Simulation summary

compound  space group  system  lab value  method  calculated bandgap [eV]
marcasite-type FeSe2  Pnnm  -  band gap 1.0 eV (orthorhombic)  PBEsol+DMFT  0.34
ScNaSe2  R3m  -  -  HSE06  2.38
PtPdSc2Ca  Cmcm  -  -  HSE06  0.00
Cu2Ni3La  P6/mmm  -2.4% biaxial strain in the (0001) plane  unstrained Cu2Ni3La (Haucke compound, P6/mmm): band gap 0 eV (a metal, no gap)  HISS  0.00
Sn3ZrS7Se  P3m1  -  -  HSE06+D3(BJ)  1.25
HfZrC  Pmn21  on the lattice of HfTiC  -  HSE03  0.00
Ni3Ti2ZrSi3  P3m1  +3% biaxial strain in the (0001) plane, other dimensions held  -  LC-ωPBE  4.63
GaAl2N3  P3m1  -2% uniaxial strain along [0001]  GaAl2N3 (alloy, P63mc): band gap 4.87 eV (film, optical transmittance and reflectance)  LDA  3.15
CaBa2O3  Immm  on the lattice of Ba2SrO3  -  LDA  1.95
Si5CGe4  R3m  -  -  HSE06  0.00
Pd2LaSr  P4/mmm  -  -  PBEsol+SOC  0.00
Zn2LiRu  Fm-3m  -  -  HSE06  0.00
LuKSe2  P-3m1  +2% biaxial strain in the (10-10) plane  -  HSE06  2.86
stannite CdCu2SiTe4  -  -  -  HSE06  1.32
zinc blende Si0.5Ge0.5  F-43m  +1% uniaxial strain along [110], other dimensions held  Si0.5Ge0.5 (alloy, amorphous): optical gap 1.45 eV (film, hydrogenated a-Si,Ge:H, about 50 at.% Ge, glow discharge, Tauc plot)  HSE06  1.08
Al4InN3As2  R3m  on the lattice of InGa4N3As2  -  PBEsol  0.00
YLaPdCu  F-43m  on the lattice of YScPdCu  -  HSE06  0.00
NaBeSb  P4/nmm  -  -  WC  0.59
Na2SrS2  P-3m1  -  -  DD-r2SCANH  4.98
C15 Co2Ti  Fd-3m  +2% biaxial strain in the (110) plane  -  HSE06  0.00
La3AsO6  R-3  -  -  HSE06  3.71
SnSSe  P3m1  -  SnSSe (alloy, P-3m1): band gap 1.59 eV (nanostructure, diffuse reflectance)  LDA  0.53
ScAgO2  P63/mmc  -  ScAgO2 (R-3m): optical gap 3.8 eV (powder, diffuse reflectance)  LDA  2.14
Bi2Ca2Sr3O2  P-4m2  -  -  HSE06  1.19
CuNi3In4  Im-3m  -  -  PBEsol  0.00
Cl  P21/c  at 3 GPa  -  HSE12s  3.74
ordered MgS0.5Te0.5  R3m  +1.5% shear strain between [1-100] and [0001]  -  PBEsol  1.38
AlCuMn  P4/nmm  -  -  PBEsol  0.00
ordered ScTe0.5S0.5  P63/mmc  -3.6% biaxial strain in the (0001) plane, other dimensions held  -  PBEsol  0.00
AlAg2Pd2  I4/mmm  -  -  HSE06  0.00
ordered In0.25Ga0.75N  P3m1  -  In0.25Ga0.75N (alloy, P63mc): band gap 2.55 eV (film, 105 nm, 295 K, optical transmission)  HSE12  2.25
Cd4HgS5  R3m  -  -  r²SCAN  0.94